We ran DFT (r2SCAN) on the Y$_3$Cd$_2$Ga$_4$Ge$_2$ (0001) surface (P$\bar{3}$m1) and found that its specific surface energy is 0.72 J/m2.

We ran DFT (r2SCAN) on TaAg$_{55}$Al$_8$ (P4/mmm) and found that its elastic shear modulus is 30 GPa and its tensile modulus is 83 GPa.

When TaMo2Ga2B4 (Pmma) is calculated with DFT (r2SCAN), the heat of formation is -0.45 eV atom⁻¹.

We ran PBEsol ΔSCF, scaled to measurement on LaAlBr$_6$ (P$\bar{1}$) and found that its estimated position of the lowest-energy 4f–5d absorption of trivalent cerium is 3.60 eV.

When the (100) surface of BiNb7Mo4O32 (P1) is calculated with DFT (r2SCAN) (remark: may be polar), the specific surface energy is 0.68 J/m2.

We ran DFT (r2SCAN) on the (210) surface of BaTcO3 (Pm-3m) and found that its specific surface energy is 1.54 J/m2.

When Ca$_2$MgMoO$_6$ (P2$_1$/c) is calculated with hybrid DFT (HSE06), the Heyd–Scuseria–Ernzerhof (HSE06) bulk modulus B is 147 GPa, the G$_{HSE06}$ is 85 GPa and the HSE06 Young's modulus is 214 GPa.

We ran r²SCAN+U on K16CoMo7O30(O2) (Pm) and found that its crystallographic density D$_x$ is 3.05 g/cc.

We ran r²SCAN+U on Li$_2$ZnMo$_2$O$_8$ (R3) and found that its tensile modulus is 34 GPa.

When Cs$_4$AsF$_3$ (Cmcm) is calculated with hybrid DFT (HSE06), the calculated VBM–CBM gap is 0.00 eV.

We ran hybrid DFT (HSE06) on Hf$_4$Sb$_2$Te$_3$S$_8$ (P3) and found that its calculated VBM–CBM gap is 0.51 eV.

We ran DFT (r2SCAN) on Pd2ZnSi (P21/m) and found that its net magnetization is 0.00 μ_B/atom.

We ran r²SCAN+rVV10 on Th3UC4 (P4/mmm) and found that its cell volume per atom is 18.3 Å³/atom.

When Fe$_2$PtB (Cmcm) is calculated with DFT (r2SCAN), the net magnetization is 0.14 μ_B/atom.

When the Bi$_2$Ti$_2$O$_7$ (112) surface (P4$_1$2$_1$2) is calculated with DFT (r2SCAN), the specific surface energy is 0.75 J/m2.

When Mg$_2$ZnO$_3$ (Cmcm) is calculated with DFT (r2SCAN), the electron DOS mass is 0.33 mₑ, the density of states effective mass of holes m$_{dh}$ is 3.93 mₑ, the smallest splitting between the lowest and next conduction bands near the conduction band minimum is 2.53 eV, the m*$_e$ along the lightest axis is 0.32 mₑ, the m*$_e$ along the heaviest axis is 0.35 mₑ and the splitting between the spin-up and spin-down conduction band minima is 0.00 eV.

When Lu$_{11}$Y$_{11}$Ag$_2$O$_{36}$ (P1) is calculated with DFT (r2SCAN), the calculated VBM–CBM gap is 0.82 eV.

We ran DFT (r2SCAN) on YZrFe6B4 (Pmmm) and found that its cell volume per atom is 11.1 Å³/atom.

When Hf$_{14}$Ti$_4$Os$_{15}$Au$_5$ (C2/m) (non-spin-polarized) is calculated with DFT (r2SCAN), the crystallographic density D$_x$ is 16.84 g/cc, the E$_{coh}$ is 7.15 eV atom⁻¹ and the N(E$_F$) is 0.315 per eV per atom.

We ran DFT (r2SCAN) on Y$_5$TaN$_6$ (C2/c) and found that its crystallographic density D$_x$ is 7.20 g/cc, its signed distance to the hull of all other phases (positive above) is 29 meV atom⁻¹, its E$_{coh}$ is 6.60 eV atom⁻¹ and its N(E$_F$) is 0.20 per eV per atom.

When Cu$_2$BeSiTeSe$_3$ (Pc) is calculated with a search for surface states (r²SCAN), the calculated combined extension of occupied and unoccupied surface states into the gap is 0.04 eV, the calculated extent of occupied surface states into the band gap is 0.00 eV and the calculated energy depth to which empty surface states extend into the bandgap is 0.04 eV.

We ran DFT (r2SCAN) on NpB$_2$C (R$\bar{3}$m) and found that its calculated VBM–CBM gap is 0.00 eV.

We ran DFT (r2SCAN) on Mg$_{24}$Pt$_{15}$Zn$_{10}$ (R3m) and found that its net magnetization is 0.00 μ_B/atom.

When CsCl-type RuSi (Pm-3m) is calculated with DFT-PBEsol, the bulk elastic modulus is 278 GPa.

When Ti$_6$ReO$_{14}$ (P$\bar{4}$2$_1$m) is calculated with DFT (r2SCAN), the cell volume per atom is 10.5 Å³/atom.

We ran hybrid DFT (HSE06) on MgIn$_2$Te$_4$ (I$\bar{4}$) and found that its calculated direct gap E$_g$^dir is 2.02 eV.

When Ni4VW3O16 (P2) is calculated with DFT (r2SCAN), the crystallographic density D$_x$ is 7.34 g/cc, the signed distance to the hull of all other phases (positive above) is 32 meV atom⁻¹, the E$_{coh}$ is 5.80 eV atom⁻¹ and the N(E$_F$) is 0.19 per eV per atom.

We ran DFT (r2SCAN) on ThCo2C2 (I4/mmm) and found that its heat of formation is -0.10 eV atom⁻¹.

We ran r²SCAN+rVV10 on the BeF$_2$ (010) surface (Cm) and found that its specific surface energy is 0.82 J/m2.

We ran DFT (r2SCAN) on the Hf$_2$Ta$_4$Rh$_5$Ir$_2$Sb$_7$ (102) surface (C2) and found that its specific surface energy is 1.77 J/m2.

We ran BEEF-vdW, on RPBE's structures on the FeAl$_6$ (111) surface (Cmcm) and found that its adsorption energy ΔE$_{ads}$ of OH calculated with the BEEF-vdW functional is -1.69 eV, its E$_{ads}$(Cl) from BEEF-vdW is -1.79 eV and its difference in adsorption energies (Cl minus OH) at the BEEF-vdW level is -0.09 eV.

We ran the study of a defect (r²SCAN+rVV10, along one configuration coordinate) on phosphorus substituting for sulfur in wurtzite ZnS and found that its width of the acceptor-related luminescence band at room temperature is 0.33 eV and its defect Huang-Rhys factor S is 10.1.